Formula; Space group; Case; Theory; Remark; Result; measured
CoPt6Ni5; Immm, no. 71; -; DFT (r2SCAN); -; "lattice constant a 3.829 Å; lattice constant b 7.191 Å; lattice constant c 11.50 Å; density 15.97 g/cm³; mean distance to the nearest neighbour 2.618 Å"; -
HRhS2; Pmn21, no. 31; -; HSE06+D3; -; "lattice constant a 3.524 Å; lattice constant b 7.802 Å; lattice constant c 4.591 Å; density 4.422 g/cm³; mean distance to the nearest neighbour 1.841 Å; shortest distance from Rh to its first shell of neighbours 2.340 Å"; -
C6H11NO2; P-1, no. 2; under uniaxial strain of +1.5% in the [010] direction; r2SCAN+D3(BJ); -; "lattice constant a 5.047 Å; lattice constant b 6.434 Å; lattice constant c 10.78 Å; density 1.406 g/cm³; mean distance to the nearest neighbour 1.106 Å; shortest distance from O to its first shell of neighbours 1.257 Å"; C6H11NO2 (P-1): a = 5.123, b = 6.374, c = 10.931 Å (293 K, X-ray diffraction, on the paper's own axes)
TiMnPdCd; Pmmm, no. 47; (010) biaxial strain, ε = -1.5%; DFT-PBEsol; doubtful; "lattice constant a 3.503 Å; lattice constant b 4.089 Å; lattice constant c 4.172 Å; density 8.936 g/cm³; mean distance to the nearest neighbour 2.692 Å; shortest distance from Ti to its first shell of neighbours 2.692 Å"; -